Calculated properties

| formula | space group | case | method | volume [Å³/atom] | experiment |
|---|---|---|---|---|---|
| rhombohedral antimony | R-3m | - | PET-OMat-S (machine-learned potential) | 32.0 | volume = 30.14 Å³/atom (diffraction) |
| H2NiO2 | P-3m1 | - | LDA+U | 7.1 | volume = 7.80 Å³/atom (293 K, diffraction) |
| MnZnCo4S8 | F-43m | - | PBE | 15.9 | - |
| SrTiNi2Zn | Amm2 | biaxial ε∥ = +1%, (001) plane | PET-OMat-S (machine-learned potential) | 19.0 | - |
| ordered Si0.25Ge0.75O2 | Immm | biaxial ε∥ = -2%, (001) plane | PET-OMat-S (machine-learned potential) | 9.0 | - |
| YAl2Si2 | P-3m1 | at 2 GPa | PBE | 19.6 | YAl2Si2 (P-3m1) at ambient pressure: volume = 20.06 Å³/atom (diffraction) |
| HfMoO5 | I4mm | at 5 GPa | optB88-vdW | 18.7 | - |
| LuCo6Ge6 | P6/mmm | - | PBE | 13.4 | - |
| LiPbH3 | Pm-3m | - | PET-MAD-S 1.6 (machine-learned potential) | 10.6 | - |
| KHgSb | P63/mmc | -3% strain applied along the [1-100] axis | PBEsol | 33.5 | - |
| PtNiCu2 | C2/m | at 1.5 GPa | PBE | 12.6 | - |
| tantalum tetratelluride | P4/mcc | - | PBEsol | 28.7 | TaTe4 (P4cc): volume = 28.89 Å³/atom (diffraction) |
| YW6P4Cl4 | P-1 | - | PET-MAD-S 1.6 (machine-learned potential) | 19.2 | - |
| In2GaAlSb4 | P-4m2 | +1% strain applied along the [001] axis | MACE-MPA-0 (machine-learned potential) | 32.9 | - |
| TiWCN | R3m | at 6 GPa | PET-OMAD-S (machine-learned potential) | 9.7 | - |
| TaNbSe5 | Pmm2 | - | r2SCAN | 33.5 | - |
| K2TaNbO6 | R3m | biaxial ε∥ = -3%, (11-20) plane | PBE | 12.7 | - |
| InAlO3 | Cm | biaxial ε∥ = -3%, (001) plane | revPBE+D3 | 10.8 | - |
| Pb5Si6 | C2/c | at 6 GPa | PBEsol | 21.6 | - |
| Sr2Ca2As2O | Cmm2 | +1% biaxial strain in the (100) plane | r2SCAN | 25.6 | - |
| HfWS5 | I4mm | at p = 3 GPa | PET-OMAD-S (machine-learned potential) | 31.4 | - |
| IrPt | P4/mmm | - | MACE-MPA-0 (machine-learned potential) | 14.9 | - |
| Tm6CoSi2S14 | P3 | - | PBE | 20.1 | - |
| ilmenite-type manganese metastannate | - | at p = 9 GPa | PBEsol | 11.3 | MnSnO3 (R-3) at ambient pressure: volume = 12.02 Å³/atom (diffraction) |
| Ga2Al2SbAs3 | Cm | biaxial ε∥ = +1.5%, (010) plane | GFN1-xTB (tight binding) | 24.3 | - |
| monoclinic zirconia | - | -1.5% strain applied along the [010] axis | PET-MAD-S 1.6 (machine-learned potential) | 11.8 | unstrained ZrO2 (P21/c): volume = 11.72 Å³/atom (diffraction) |
| WMo2 | Fmmm | - | r2SCAN | 15.8 | - |
| Pb3HfTi2O9 | Pm | - | PBEsol | 13.0 | - |
| LaTiNO2 | Pmma | at p = 10 GPa | MACE-MPA-0 (machine-learned potential) | 11.9 | - |
| In3NSb2 | Immm | - | LDA | 22.4 | - |
| Nb2Se5 | I4/mmm | - | PBEsol | 38.9 | - |
| Ta3Mo5Si8 | Pmm2 | - | PET-OMat-S (machine-learned potential) | 15.3 | - |